Calculated properties

We ran PBEsol on orthorhombic Ba$_{3}$P$_{3}$O$_{10}$Cl in Pca2$_{1}$ and found that its lattice parameter along the a axis is 14.188 Å, its b-axis length is 5.553 Å and its lattice parameter c is 14.161 Å. As measured, it has a = 14.277, b = 5.597, c = 14.159 Å (293 K, diffraction, on the paper's own axes).
When hexagonal Hg$_{3}$AsS$_{4}$Br in P6$_{3}$mc is calculated with HSE06+D3, the average volume per atom is 24.1 Å³/atom.